First-principles data

* hexagonal zirconium trihydride (ZrH₃) (P6₃/mmc, No. 194): PET-MAD, harmonic (on a structure that the potential relaxed and DFT didn't) lowest Γ-point optical phonon frequency from a machine-learned potential (negative if imaginary) -115 cm^-1, highest Γ-point phonon frequency without LO-TO splitting (machine-learning potential) 1446 cm^-1, lowest cell-doubling zone-boundary phonon frequency (MLIP, imaginary modes shown as negative) -345 cm^-1, wavenumber of the largest imaginary mode from a machine-learned force field (written as negative, 0 if absent) -494 cm^-1, highest phonon wavenumber calculated with a machine-learning force field 1508 cm^-1
* tetragonal Na₃BN₂ (P4₂/mnm, No. 136): a learned potential, harmonic, on a structure that the potential relaxed and DFT didn't lowest Γ-point optical phonon frequency from a machine-learned potential (negative if imaginary) 35 cm^-1, highest Γ-point phonon frequency without LO-TO splitting (machine-learning potential) 1637 cm^-1, lowest cell-doubling zone-boundary phonon frequency (MLIP, imaginary modes shown as negative) -85 cm^-1, wavenumber of the largest imaginary mode from a machine-learned force field (written as negative, 0 if absent) -85 cm^-1, highest phonon wavenumber calculated with a machine-learning force field 1695 cm^-1
* SnOH2Cl2 (P212121): a learned potential, harmonic, on a structure that the potential relaxed and DFT didn't lowest Γ-point optical phonon frequency from a machine-learned potential (negative if imaginary) 32 cm^-1, highest Γ-point phonon frequency without LO-TO splitting (machine-learning potential) 3737 cm^-1, lowest cell-doubling zone-boundary phonon frequency (MLIP, imaginary modes shown as negative) 20 cm^-1, wavenumber of the largest imaginary mode from a machine-learned force field (written as negative, 0 if absent) 0 cm^-1, highest phonon wavenumber calculated with a machine-learning force field 3739 cm^-1, average vibrational frequency calculated with a machine-learned force field 677 cm^-1
* trigonal bismuth oxysulfide (Bi₂O₂S) (P-3, No. 147): a learned potential, harmonic, on a structure that the potential relaxed and DFT didn't lowest Γ-point optical phonon frequency from a machine-learned potential (negative if imaginary) 29 cm^-1, highest Γ-point phonon frequency without LO-TO splitting (machine-learning potential) 549 cm^-1, lowest cell-doubling zone-boundary phonon frequency (MLIP, imaginary modes shown as negative) 10 cm^-1, wavenumber of the largest imaginary mode from a machine-learned force field (written as negative, 0 if absent) 0 cm^-1, highest phonon wavenumber calculated with a machine-learning force field 566 cm^-1, average vibrational frequency calculated with a machine-learned force field 212 cm^-1
* HfZrGa (P63/mmc): a learned potential, harmonic, on a structure that the potential relaxed and DFT didn't lowest Γ-point optical phonon frequency from a machine-learned potential (negative if imaginary) 96 cm^-1, highest Γ-point phonon frequency without LO-TO splitting (machine-learning potential) 221 cm^-1, lowest cell-doubling zone-boundary phonon frequency (MLIP, imaginary modes shown as negative) 64 cm^-1, wavenumber of the largest imaginary mode from a machine-learned force field (written as negative, 0 if absent) 0 cm^-1, highest phonon wavenumber calculated with a machine-learning force field 228 cm^-1, average vibrational frequency calculated with a machine-learned force field 139 cm^-1
* tetragonal Cu₄YLu₅ (P4/mmm, No. 123), element: Y: a learned potential, harmonic, on a structure that the potential relaxed and DFT didn't lowest Γ-point optical phonon frequency from a machine-learned potential (negative if imaginary) 36 cm^-1, highest Γ-point phonon frequency without LO-TO splitting (machine-learning potential) 140 cm^-1, lowest cell-doubling zone-boundary phonon frequency (MLIP, imaginary modes shown as negative) 18 cm^-1, wavenumber of the largest imaginary mode from a machine-learned force field (written as negative, 0 if absent) 0 cm^-1, highest phonon wavenumber calculated with a machine-learning force field 165 cm^-1, average vibrational frequency calculated with a machine-learned force field 99 cm^-1
* SrCdS2 (I-42d), element: Sr: PET-MAD, harmonic (on a structure that the potential relaxed and DFT didn't) lowest Γ-point optical phonon frequency from a machine-learned potential (negative if imaginary) 69 cm^-1, highest Γ-point phonon frequency without LO-TO splitting (machine-learning potential) 300 cm^-1, lowest cell-doubling zone-boundary phonon frequency (MLIP, imaginary modes shown as negative) -72 cm^-1, wavenumber of the largest imaginary mode from a machine-learned force field (written as negative, 0 if absent) -72 cm^-1, highest phonon wavenumber calculated with a machine-learning force field 325 cm^-1
* HfIrGe (Pnma), element: Ge: a learned potential, harmonic, on a structure that the potential relaxed and DFT didn't lowest Γ-point optical phonon frequency from a machine-learned potential (negative if imaginary) 73 cm^-1, highest Γ-point phonon frequency without LO-TO splitting (machine-learning potential) 272 cm^-1, lowest cell-doubling zone-boundary phonon frequency (MLIP, imaginary modes shown as negative) 54 cm^-1, wavenumber of the largest imaginary mode from a machine-learned force field (written as negative, 0 if absent) 0 cm^-1, highest phonon wavenumber calculated with a machine-learning force field 273 cm^-1, average vibrational frequency calculated with a machine-learned force field 152 cm^-1
* cubic AuCuTe (F-43m, No. 216), element: Te: a learned potential, harmonic, on a structure that the potential relaxed and DFT didn't lowest Γ-point optical phonon frequency from a machine-learned potential (negative if imaginary) 69 cm^-1, highest Γ-point phonon frequency without LO-TO splitting (machine-learning potential) 152 cm^-1, lowest cell-doubling zone-boundary phonon frequency (MLIP, imaginary modes shown as negative) -21 cm^-1, wavenumber of the largest imaginary mode from a machine-learned force field (written as negative, 0 if absent) -21 cm^-1, highest phonon wavenumber calculated with a machine-learning force field 176 cm^-1
* monoclinic Cd₂BaI₆ (P2/c, No. 13): a learned potential, harmonic, on a structure that the potential relaxed and DFT didn't lowest Γ-point optical phonon frequency from a machine-learned potential (negative if imaginary) 9 cm^-1, highest Γ-point phonon frequency without LO-TO splitting (machine-learning potential) 178 cm^-1, lowest cell-doubling zone-boundary phonon frequency (MLIP, imaginary modes shown as negative) 9 cm^-1, wavenumber of the largest imaginary mode from a machine-learned force field (written as negative, 0 if absent) 0 cm^-1, highest phonon wavenumber calculated with a machine-learning force field 184 cm^-1, average vibrational frequency calculated with a machine-learned force field 78 cm^-1
* trigonal Ag₃KS₂ (P-3m1, No. 164), element: K: a learned potential, harmonic, on a structure that the potential relaxed and DFT didn't lowest Γ-point optical phonon frequency from a machine-learned potential (negative if imaginary) 49 cm^-1, highest Γ-point phonon frequency without LO-TO splitting (machine-learning potential) 365 cm^-1, lowest cell-doubling zone-boundary phonon frequency (MLIP, imaginary modes shown as negative) 21 cm^-1, wavenumber of the largest imaginary mode from a machine-learned force field (written as negative, 0 if absent) 0 cm^-1, highest phonon wavenumber calculated with a machine-learning force field 377 cm^-1, average vibrational frequency calculated with a machine-learned force field 142 cm^-1
* cubic palladium hydride (PdH) (F-43m, No. 216): a learned potential, harmonic, on a structure that the potential relaxed and DFT didn't lowest Γ-point optical phonon frequency from a machine-learned potential (negative if imaginary) 958 cm^-1, highest Γ-point phonon frequency without LO-TO splitting (machine-learning potential) 958 cm^-1, lowest cell-doubling zone-boundary phonon frequency (MLIP, imaginary modes shown as negative) 77 cm^-1, wavenumber of the largest imaginary mode from a machine-learned force field (written as negative, 0 if absent) 0 cm^-1, highest phonon wavenumber calculated with a machine-learning force field 1153 cm^-1, average vibrational frequency calculated with a machine-learned force field 551 cm^-1
* LiRuAl2 (Fm-3m): a learned potential, harmonic, on a structure that the potential relaxed and DFT didn't lowest Γ-point optical phonon frequency from a machine-learned potential (negative if imaginary) 225 cm^-1, highest Γ-point phonon frequency without LO-TO splitting (machine-learning potential) 456 cm^-1, lowest cell-doubling zone-boundary phonon frequency (MLIP, imaginary modes shown as negative) 84 cm^-1, wavenumber of the largest imaginary mode from a machine-learned force field (written as negative, 0 if absent) 0 cm^-1, highest phonon wavenumber calculated with a machine-learning force field 478 cm^-1, average vibrational frequency calculated with a machine-learned force field 269 cm^-1
* orthorhombic FeTiH₃ (Cmcm, No. 63), element: H: PET-OMat, harmonic (on a structure that the potential relaxed and DFT didn't) lowest Γ-point optical phonon frequency from a machine-learned potential (negative if imaginary) 138 cm^-1, highest Γ-point phonon frequency without LO-TO splitting (machine-learning potential) 1680 cm^-1, lowest cell-doubling zone-boundary phonon frequency (MLIP, imaginary modes shown as negative) 83 cm^-1, wavenumber of the largest imaginary mode from a machine-learned force field (written as negative, 0 if absent) 0 cm^-1, highest phonon wavenumber calculated with a machine-learning force field 1698 cm^-1, average vibrational frequency calculated with a machine-learned force field 754 cm^-1
* rhombohedral BaSbO₃ (R-3, No. 148): a learned potential, harmonic, on a structure that the potential relaxed and DFT didn't lowest Γ-point optical phonon frequency from a machine-learned potential (negative if imaginary) 24 cm^-1, highest Γ-point phonon frequency without LO-TO splitting (machine-learning potential) 646 cm^-1, lowest cell-doubling zone-boundary phonon frequency (MLIP, imaginary modes shown as negative) -94 cm^-1, wavenumber of the largest imaginary mode from a machine-learned force field (written as negative, 0 if absent) -94 cm^-1, highest phonon wavenumber calculated with a machine-learning force field 664 cm^-1 [measured: BaSbO3 (breathing-distorted cubic perovskite, Fm-3m): highest zone-centre phonon 672 cm⁻¹ (powder, Raman scattering)]
* monoclinic Na₂KB₃O₆ (C2/c, No. 15), element: Na: a learned potential, harmonic, on a structure that the potential relaxed and DFT didn't lowest Γ-point optical phonon frequency from a machine-learned potential (negative if imaginary) 74 cm^-1, highest Γ-point phonon frequency without LO-TO splitting (machine-learning potential) 1576 cm^-1, lowest cell-doubling zone-boundary phonon frequency (MLIP, imaginary modes shown as negative) 19 cm^-1, wavenumber of the largest imaginary mode from a machine-learned force field (written as negative, 0 if absent) 0 cm^-1, highest phonon wavenumber calculated with a machine-learning force field 1582 cm^-1, average vibrational frequency calculated with a machine-learned force field 524 cm^-1